{"formula": "Mg3Ga2SnO8", "sg": "P2/m", "xc": "HSE06", "calculated smallest valence-to-conduction band separation at the same k-point [eV]": 4.01, "calculated band-gap energy (incl. SOC) [eV]": 4.01, "calculated density [g/cm3]": 4.90, "decomposition energy (negative if stable) [meV atom⁻¹]": 24}
{"formula": "Ga4As2O9", "sg": "Pbam", "case": "(010) surface", "xc": "r2SCAN", "IP [eV]": 6.70}
{"formula": "ZrSr3Ge2O9", "sg": "P-3m1, No. 164", "case": "(10-10)-oriented surface", "xc": "r2SCAN", "IP [eV]": 6.69}
{"formula": "Y30CsN30", "sg": "C2/m, No. 12", "xc": "r2SCAN+rVV10", "bulk modulus B [GPa]": 157}
{"formula": "Al26LuB54", "sg": "P6/mmm, No. 191", "xc": "PBEsol", "calculated density [g/cm3]": 3.49, "decomposition energy (negative if stable) [meV atom⁻¹]": 17, "total DOS at the Fermi energy [per eV per atom]": 0.13}
{"formula": "Li5B6C6", "sg": "P-31m, No. 162", "case": "(0001)-oriented surface, slab: large", "xc": "the study of adsorption in BEEF-vdW (on RPBE's structures)", "Bayesian error estimate σ for the adsorption energy of hydrogen (BEEF-vdW) [eV]": 0.10, "σ(E_ads) of CH3 from the BEEF-vdW ensemble [eV]": 0.16, "BEEF-vdW ensemble uncertainty in the adsorption energy difference between H and CH3 [eV]": 0.14}
{"formula": "lutetium carbodiimide", "sg": "R-3c, No. 167", "xc": "r2SCAN", "average volume per atom [Å³ per atom]": 15.2, "measured": "volume 15.13 Å³/atom (293 K, diffraction)"}
{"formula": "VBaKO4", "sg": "Pnma, No. 62", "xc": "G0W0 from r2SCAN", "minimum over k of Ec(k) − Ev(k) in r2SCAN-based G0W0 [eV]": 6.70, "energy difference between the lowest direct and fundamental quasiparticle gaps (G₀W₀, r²SCAN starting point) [eV]": 0.03}
{"formula": "Cs2SH2Se", "sg": "P4_2/m, No. 84", "case": "(210)-oriented surface", "xc": "r2SCAN+rVV10", "surface energy σ [J/m²]": 0.31}
{"formula": "MoTeSe", "sg": "P-3m1, No. 164", "xc": "rev-vdW-DF2", "calculated density [g/cm3]": 7.32, "decomposition energy (negative if stable) [meV atom⁻¹]": 27}
{"formula": "CuAgAu2", "sg": "P4/mmm", "case": "(102) surface", "xc": "BEEF-vdW, on RPBE's structures", "BEEF-vdW oxygen adsorption energy E_ads [eV]": 1.40, "adsorption energy ΔE_ads of OH calculated with the BEEF-vdW functional [eV]": 0.34, "ΔE_O* − ΔE_OH* (BEEF-vdW) [eV]": 1.07}
{"formula": "CsRb5BaBi4Zr4O18", "sg": "P2/m", "xc": "r2SCAN", "average volume per atom [Å³ per atom]": 18.0}
{"formula": "cryolite-type sodium hexafluoroscandate", "case": "(10-1)-oriented surface", "xc": "r2SCAN+rVV10", "surface energy σ [J/m²]": 0.59}
{"formula": "Au2YCa2O4Cl", "sg": "P-3m1, No. 164", "xc": "r2SCAN", "average volume per atom [Å³ per atom]": 17.9}
{"formula": "PbCd4Zr5B8", "sg": "P-3m1, No. 164", "xc": "r2SCAN", "calculated band gap [eV]": 0.00}
{"formula": "silicon ditelluride", "sg": "I-43m, No. 217", "xc": "r2SCAN", "shear modulus [GPa]": 7, "elastic modulus [GPa]": 18}